Calculated properties

[PET-OMat-S (machine-learned potential)] FeTeO3F (P2_1/c) (remark: not the ground state): mean atomic volume = 13.8 Å3/atom; vs experimental value: volume 13.11 Å³/atom (293 K, diffraction)
[DFT-r2SCAN] BiInTe3 (P2_1/m), 2D sheet, layer count 2: valence band maximum below the vacuum level = 5.24 eV
[DFT-r2SCAN] Sc4In4Te3Se5 (Cm): density = 5.240 g/cc, avg. NN distance rNN = 2.864 angstrom, a-axis length = 13.86 angstrom, b lattice parameter = 7.993 angstrom, c lattice constant = 9.249 angstrom, interaxial angle β in the conventional cell = 118.8 degrees
[DFT-PBEsol] InSnI3 (Cmcm), Te atom occupying an I lattice site (TeI) (site 2 of 2), site fraction 1/18: substitution energy = 1.38 eV
[DFT-PBEsol] In3Al2N5 (R-3m), neutral vacant In site (VIn) (site 1 of 2), supercell size: 40 atoms: calculated widest gap in the density of states around EF = 1.333 eV, calculated energy gap between occupied and unoccupied states = 0.000 eV; vs experimental value: Al0.40In0.60N (alloy, P63mc): optical gap 2.3 eV (film, 298 K, apparent gap, high residual carrier concentration, optical transmittance)
[rVV10] AuInTe2 (Pccm): bulk modulus K = 21 GPa
[v2-sregTM] Sc3Ir2Zn (P4/mmm), (101) slab, 6.1 Å thick film: calculated VBM–CBM gap = 0.00 eV
[DFT-PBEsol] Al2AsSb (Amm2): calculated VBM–CBM gap = 0.00 eV